{"compound": "SrAs2O6", "space_group": "P-31m", "method": "r2SCAN+rVV10", "net magnetic moment μ [μB per atom]": 0.00}
{"compound": "Cs3BO3", "space_group": "P63/mmc", "method": "GGA-PBE", "formation enthalpy [eV/atom]": -1.82}
{"compound": "scheelite-type TlReO4", "method": "r2SCAN+rVV10", "volume [Å^3/atom]": 17.5, "experiment": "TlReO4 (P21/c): volume 18.22 Å³/atom (diffraction)"}
{"compound": "Sr3Rh8B6", "space_group": "Fmmm", "method": "r²SCAN", "volume [Å^3/atom]": 14.0, "experiment": "volume 13.92 Å³/atom (diffraction)"}
{"compound": "Rb2CuCl4", "space_group": "Cmce", "method": "r2SCAN+rVV10", "volume [Å^3/atom]": 27.5, "experiment": "volume 28.70 Å³/atom (diffraction)"}
{"compound": "Na2CdO2", "space_group": "C2/c", "method": "r²SCAN", "density ρ [g/cm^3]": 4.23, "energy relative to competing phases [meV per atom]": -2, "crystal binding energy relative to isolated atoms [eV/atom]": 3.13}
{"compound": "Li4SeS2", "space_group": "P4mm", "method": "HSE", "calculated minimum direct energy gap [eV]": 2.18}
{"compound": "AlCrWO6", "space_group": "P4_2nm", "method": "r2SCAN+U", "net magnetic moment μ [μB per atom]": 0.00}
{"compound": "La(OH)3", "space_group": "Pmn2_1", "method": "r2SCAN+D4", "formation enthalpy [eV/atom]": -2.06, "experiment": "La(OH)3 (amorphous): formation enthalpy -1410 kJ/mol"}
{"compound": "RbK3Pt2C4", "space_group": "P-3m1", "method": "r2SCAN+rVV10", "net magnetic moment μ [μB per atom]": 0.00}
{"compound": "Rb2LiGaF6", "space_group": "R-3m", "method": "TASK", "calculated energy band gap [eV]": 9.53}
{"compound": "Ca6Pr3Cu2Bi9", "space_group": "P-3", "method": "GGA-PBE", "remark": "4f moments left out", "net magnetic moment μ [μB per atom]": 0.00}
{"compound": "MgP4", "space_group": "P2_1/c", "method": "HSEsol", "calculated energy band gap [eV]": 1.05}
{"compound": "Ba5Ge3", "space_group": "I4/mcm", "method": "r²SCAN", "density ρ [g/cm^3]": 4.92, "energy relative to competing phases [meV per atom]": 24, "crystal binding energy relative to isolated atoms [eV/atom]": 3.36, "DOS at the Fermi level [per eV per atom]": 0.32}
{"compound": "FeH2B2O5", "space_group": "Cm", "method": "r2SCAN+U", "formation enthalpy [eV/atom]": -1.99}
{"compound": "NiMnCl4", "space_group": "Fdd2", "method": "r2SCAN+U", "max. AM spin splitting [eV]": 0.35, "average AM spin splitting [eV]": 0.062, "energy of the lowest non-altermagnetic order relative to the lowest altermagnetic order [meV per magnetic atom]": 17.1}
{"compound": "Cs2Co2O5", "space_group": "C2", "method": "r2SCAN+U", "largest atomic magnetic moment [μ_B]": 2.79, "net magnetization [T]": 0.00, "FM stabilisation energy against the most favourable competing order [meV per magnetic atom]": -436}
{"compound": "BrCl", "space_group": "C2/m", "method": "r2SCAN+rVV10", "net magnetic moment μ [μB per atom]": 0.00}
{"compound": "MoSi2-type FeAl2", "method": "r²SCAN", "volume [Å^3/atom]": 12.7}
{"compound": "Dy3TiBi5", "space_group": "Pbcm", "method": "r2SCAN+rVV10", "density ρ [g/cm^3]": 10.19, "energy relative to competing phases [meV per atom]": 144, "DOS at the Fermi level [per eV per atom]": 0.55}
{"compound": "LuYF6", "space_group": "P21/m", "method": "HSE", "calculated minimum direct energy gap [eV]": 10.18}
{"compound": "BaZn2As2", "space_group": "P-3m1", "method": "r²SCAN", "B0 [GPa]": 58}
{"compound": "Ni2AsO6", "space_group": "P312", "method": "HSE", "Eg (HSE06) [eV]": 0.00}
{"compound": "CaBe2N2", "space_group": "Fddd", "method": "GGA-PBE", "volume [Å^3/atom]": 9.1, "experiment": "CaBe2N2 (I4/mcm): volume 10.64 Å³/atom (diffraction)"}